As measured, unstrained BaTiO3 (perovskite, P4mm) has a band gap of 3.3 eV (approximate). When tetragonal BaTiO3 [P4mm] (+1% uniaxial strain along [100], other dimensions held) is calculated with GW (G₀W₀@PBE), the calculated band gap is 3.27 eV.

We ran PET-MAD-S 1.6 (machine-learned potential) on Ru11W [R32] and found that its formation energy is -0.01 eV/atom.

When a sheet of WMoO6 is calculated with PBE (remark: doubtful), the electron affinity is 7.68 eV.

We ran PBE on TaSi4C5 [R3m] and found that its density of states within about 0.2 eV of the Fermi level is 0.268 states/eV per atom.

When rock-salt TaC [Fm-3m] is calculated with revPBE, the density of states within about 0.2 eV of the Fermi level is 0.320 states/eV per atom and the mean Fermi velocity is 9.537 10⁵ m/s.

We ran PBEsol on Ag2BaS2 [P-3m1] and found that its calculated band gap is 0.72 eV.

We ran PBEsol on PdCa4O6 [R-3c] (under biaxial strain of -3.6% in the (0001) plane) and found that its calculated band gap is 1.78 eV.

We ran PBE on Al5CoMoTi [P4/mmm] (uniaxial strain ∥ [100]: +0.5%) and found that its calculated band gap is 0.00 eV.

As measured, CuCNS (R3m) has an optical gap of 3.6 eV (β, p-type, absorption edge at 345 nm, diffuse reflectance). We ran GW (G₀W₀@PBE) on rhombohedral β-CuCNS and found that its calculated band gap is 3.20 eV.

We ran PBEsol on AlIn5P6 [Cm] (uniaxial strain ∥ [001]: +1.5%) and found that its hole mass (harmonic mean over directions) is 0.162 m_e, its energy relative to the unstrained cell is 1.030 meV/atom and its uniaxial stress, positive in tension is 0.933 GPa.

When ordered PtS0.5Se0.5Te [Pm] (under biaxial strain of -2% in the (001) plane) is calculated with r²SCAN+rVV10, the volume is 21.4 Å³/atom.

We ran PET-OMat-S (machine-learned potential) on NiIrSi2 [Pmn2_1] and found that its lowest optical phonon at the zone centre (negative if imaginary) is 94.38 cm⁻¹.

In experiments on Cd3P2 (Pn-3m), the volume is 22.25 Å³/atom (diffraction). When Cd3P2 [Pn-3m] is calculated with PBEsol, the volume is 23.2 Å³/atom.

In experiments on ZnTe (F-43m), the volume is 28.22 Å³/atom (diffraction). When ZnTe [P6_3mc] is calculated with PBE, the volume is 29.5 Å³/atom.

We ran HSE06 on a two-dimensional crystal of CdF2 and found that its calculated smallest direct gap is 5.905 eV.

We ran PBE on Mn6InGaC2 [P4/mmm] (-3% biaxial strain in the (001) plane) and found that its magnetic moment is 0.95 μB/atom.